Calculations on potassium beryllium arsenide (K4BeAs2) (#166) with Boltzmann equation in the hybrid HSE06 yield a wave-like tunneling fraction of κL at 300 K from the Boltzmann transport equation with HSE06 of 12.13 %, a ratio of largest to smallest principal lattice thermal conductivity at 300 K from the phonon Boltzmann equation at the HSE06 level of 1.24, a smallest principal value of the lattice thermal conductivity tensor at 300 K (HSE06) of 0.95 W m-1 K-1, an average phonon linewidth-to-frequency ratio at 300 K from the Boltzmann transport equation with HSE06 of 3.88 % and a HSE06-BTE ⟨κl⟩ at 300 K of 1.10 W m-1 K-1.

Calculations on chalcopyrite-type ZnSnP2 with Boltzmann equation in the hybrid HSE06 yield a wave-like tunneling fraction of κL at 300 K from the Boltzmann transport equation with HSE06 of 0.53 %, a ratio of largest to smallest principal lattice thermal conductivity at 300 K from the phonon Boltzmann equation at the HSE06 level of 1.05, a smallest eigenvalue of κ_lat (HSE06, phonon BTE, T = 300 K) of 36.91 W m-1 K-1, an average phonon linewidth-to-frequency ratio at 300 K from the Boltzmann transport equation with HSE06 of 0.36 % and an orientation-averaged phonon thermal conductivity at 300 K calculated with the HSE06 hybrid functional of 37.6 W m-1 K-1. Measurements on it find a thermal conductivity of 4.2 W/(m K) (polycrystal, 300 K, flash thermal diffusivity).